crystal  symmetry  system  experiment  theory  remark  result
TiTaC2  No. 166  (11-20) face, 9.3-Å-thick slab  -  PBEsol  -  DOS within ~0.2 eV of E_F 0.375 states/eV per atom
Ag4B3C  No. 187  -  -  SevenNet-0 (machine-learned potential)  -  atomic volume 12.6 Å³/atom
ordered Ge0.5Si0.5O2  No. 9  (010) face, 13.3-Å-thick slab  -  PBEsol  -  electron affinity 5.60 eV
Al2InB3As6  Cm  -  -  r2SCAN  -  calculated energy band gap 0.42 eV
Sc8CuAg3Al4  Pm-3m  -  -  SevenNet-l3i5 (machine-learned potential)  -  enthalpy of formation -0.37 eV atom⁻¹
Hf2Ge  I4/mcm  (101) surface, 10.3 Å film  -  PBEsol  -  DOS within ~0.2 eV of E_F 0.630 states/eV per atom
dilithium cuprate  No. 71  -  volume = 9.62 Å³/atom (diffraction)  SevenNet-l3i5 (machine-learned potential)  -  atomic volume 10.1 Å³/atom
alpha-PbF2  Pnma  (010) surface, 5.8 Å film  bulk PbF2 (Fm-3m): band gap = 5.84 eV (298 K, reflectance)  PBE0@PBE  -  calculated minimum direct energy gap 6.494 eV
Cd6SSe3Te2  No. 156  neutral selenium-on-cadmium antisite defect (site 1 of 6), supercell size: 36 atoms  -  r2SCAN  -  average outward relaxation of the first-neighbor shell around the defect 0.028 angstrom; maximum atomic displacement in the host lattice 0.146 angstrom
L12 Pd3Fe  -  -  a = 3.851 Å (cP4, L1_2 type)  PBE  -  unit-cell parameter a 3.887 angstrom
PbSnSSe  No. 160  (11-20) face, 10.5-Å-thick slab  -  PET-OMat-S (machine-learned potential)  -  specific surface energy 0.31 J/m²
CoNi4  No. 12  (001) face, 15.7-Å-thick slab  -  PBEsol  -  DOS within ~0.2 eV of E_F 1.444 states/eV per atom; spin polarization near the Fermi level -76.67 %; maximum site-projected spin moment 1.699 μB
ZrNiSi2  No. 31  (100) face, 7.7-Å-thick slab  -  PBEsol  -  workfunction 4.10 eV
Hf2SSeTe2  P3m1  As substituting for S, 1 in 4  -  optB88-vdW  doubtful: it includes the strain energy of another functional's geometry  substitutional energy 2.19 eV
RhPtO4  No. 65  bismuth at the rhodium position, substituted fraction x = 1/4  -  RPBE  doubtful: it includes the strain energy of another functional's geometry  substitutional energy -0.06 eV
SnSi2O6  No. 21  -  -  LDA  -  calculated energy band gap 3.17 eV
HfSSe  -  freestanding sheet  -  HSEsol  doubtful  VBM depth below vacuum 6.41 eV
calcite-type scandium orthoborate  -  nitrogen at the oxygen position, 16.7% N doping  -  PBE  -  net spin magnetic moment per cell 1 μB; maximum site-projected spin moment 0.405 μB
ordered GeSe0.5S0.5  -  freestanding sheet  -  PBE  -  average distance from each atom to its closest neighbor 2.463 angstrom; geometric thickness (center to center of the outermost atoms) 2.573 angstrom; unit-cell parameter a 5.772 angstrom; unit-cell parameter b 5.780 angstrom; average distance d_avg from Se to the 3 nearest atoms 2.621 angstrom; average distance d_avg from S to the 3 nearest atoms 2.468 angstrom
PbCdS2  No. 166  indium at the lead position, substituted fraction x = 1/7  -  PBEsol  doubtful  substitutional energy 0.41 eV
ordered Cd0.5Zn0.5Sb2  No. 22  (110) face, 4.6-Å-thick slab  -  LDA  doubtful: it includes the strain energy of another functional's geometry  specific surface energy 0.52 J/m²
ordered Sc0.75Al0.25N  No. 166  cadmium at the aluminum position, substituted fraction x = 1/4  -  PBEsol  -  calculated maximum bandgap in the neighbourhood of the Fermi energy 0.357 eV; calculated energy gap between occupied and unoccupied states 0.000 eV
ordered Ta0.25Nb0.75N  No. 5  -  -  PBE  -  crystallographic density D_x 9.777 g/cm^3; average distance from each atom to its closest neighbor 2.223 angstrom; unit-cell parameter a 4.119 angstrom; unit-cell parameter b 10.32 angstrom; lattice constant c 4.119 angstrom; ∠(a, c) of the conventional cell 90.03 °
wolframite indium orthoniobate  -  (001) face, 7.7-Å-thick slab  -  r2SCAN  -  specific surface energy 1.43 J/m²
Ni2Cu3  R-3m  (10-11) surface, 6.4 Å film  -  PBE  doubtful: it includes the strain energy of another functional's geometry  specific surface energy 1.91 J/m²
TaWSe4  -  neutral Se vacancy (next to 1 Ta and 2 W) in a sheet, 36-atom cell  -  vdW-DF  -  DOS within ~0.4 eV of E_F 0.461 states/eV per atom
SrTiO3  P4mm  -  -  PBE  -  largest normal-mode wavenumber at the simulation cell's Brillouin-zone center 802.7 1/cm
MoSiC2  No. 186  (11-20) face, 7.7-Å-thick slab  -  PBEsol  -  DOS within ~0.2 eV of E_F 0.512 states/eV per atom
Pd6Ge2Si  P3  Al substituting for Ge (9-fold site), 1 in 6  -  r2SCAN  -  DOS within ~0.4 eV of E_F 0.253 states/eV per atom
Al6As4SbP  No. 8  (010) face, 18.4-Å-thick slab  -  LDA  doubtful: it includes the strain energy of another functional's geometry  specific surface energy 0.93 J/m²
caesium hexachlorogermanate  No. 225  (111) face, 17.1-Å-thick slab  -  PBE  -  electron affinity 4.24 eV
Sc2Ni2Sn  No. 127  -  -  PW91  -  DOS within ~0.2 eV of E_F 0.701 states/eV per atom